Computed values

Cd3Zn2Te5 (Cm, #8), (010) slab, thickness t = 4.5 Å by DFT-PBEsol → calculated energy gap 2.12 eV [expt.: Zn0.40Cd0.60Te (alloy, F-43m): band gap = 1.84 eV (film, 4.5 K, exciton photoluminescence plus binding energy)]
Rh2Ge, (100) film, about 11 Å thick, with Ir for the outermost Rh by HSEsol → calculated energy gap 0.00 eV
In5AlAs2P4 (P1) by r2SCANh → calculated energy gap 1.67 eV
Bi2Sb2Se3Te3 (P2/m, #10) by DFT (r2SCAN) → calculated energy gap 0.15 eV
Y3IrPd2Al3 (P-62m), (10-10) surface, 18.1 Å film by hybrid DFT (HSE06) → calculated energy gap 0.00 eV
MgGaNO (Pca2_1, #29) by hybrid DFT (HSE06) → calculated energy gap 3.42 eV
CaYCuTe3 (P2_1/m, #11) by hybrid DFT (HSE06) → calculated energy gap 1.15 eV
YScCSe (R3m, #160), (11-20) slab, thickness t = 8.9 Å by HISS → calculated energy gap 1.50 eV
ScNbGe, (001) film, about 7 Å thick (on the ordered crystal's own axes), with Sb for the outermost Sc by HISS+SOC → calculated energy gap 0.00 eV
Co3Ni (Pmmn, #59), (100) slab, thickness t = 7.9 Å by HSE12s → calculated energy gap 0.00 eV
Cd5HgO6 (C2/m, #12), (010) slab, thickness t = 5.0 Å by hybrid DFT (HSE06) → calculated energy gap 0.00 eV
Ti3TaNb2Ru6 (P-3m1), (10-10) surface, 7.6 Å film by HISS → calculated energy gap 0.00 eV
CuBiO3, film, in (001) orientation,, roughly 13 angstroms thick, using the ordered phase's crystallographic axes, outermost bismuth atoms replaced by antimony by HSEsol+SOC → calculated energy gap 1.58 eV
Y2ScAlO6 (R-3, #148), (11-20) slab, thickness t = 8.2 Å by hybrid DFT (HSE06) → calculated energy gap 5.11 eV
AuAg2InSn (Fmm2, #42) by DFT (r2SCAN) → calculated energy gap 0.00 eV
Mg5Pt6In (Immm, #71) by optPBE-vdW → calculated energy gap 0.00 eV